Computed values

MnP-type MoAs (space group Pnma)
functional: DFT (r2SCAN)
average volume per atom: 16 Å³/atom

Ag6F12Rh (space group R-3)
functional: DFT (r2SCAN)
average volume per atom: 15 Å³/atom

tetragonal spinel cadmium manganite
functional: r2SCAN+U
average volume per atom: 12 Å³/atom

BaF11LiZr2 (space group I4/m)
functional: DFT (r2SCAN)
average volume per atom: 13 Å³/atom
experiment: volume = 12.59 Å³/atom (293 K, diffraction)

defect chalcopyrite CdAl2Se4 (space group I-4)
functional: r2SCAN+rVV10
average volume per atom: 26 Å³/atom
experiment: volume = 25.20 Å³/atom (diffraction)

Br3RbV (space group P6_3/mmc)
functional: r2SCAN+U+rVV10
average volume per atom: 30 Å³/atom
experiment: volume = 29.85 Å³/atom (diffraction)

silver metaborate (space group I-42d)
functional: DFT (r2SCAN)
average volume per atom: 9 Å³/atom

As2Ca (space group P2_1/m)
functional: DFT (r2SCAN)
average volume per atom: 23 Å³/atom

PtSe4 (space group P2_1/c)
functional: r2SCAN+rVV10
average volume per atom: 23 Å³/atom

PuBr3-type neodymium tribromide
functional: r2SCAN+rVV10
average volume per atom: 30 Å³/atom

CF2Sc2 (space group P-3m1)
functional: r2SCAN+rVV10
average volume per atom: 12 Å³/atom

GeKNO (space group Pca2_1)
functional: DFT (r2SCAN)
average volume per atom: 15 Å³/atom

AuCuIn2Te4 (space group I-4)
functional: r2SCAN+rVV10
average volume per atom: 31 Å³/atom

Ca3LaTi4O12 (space group Pm)
functional: r2SCAN+U
average volume per atom: 12 Å³/atom

Cd2S3Zn (space group Imm2)
functional: DFT (r2SCAN)
average volume per atom: 23 Å³/atom

Al12Mn (space group Im-3)
functional: DFT (r2SCAN)
average volume per atom: 16 Å³/atom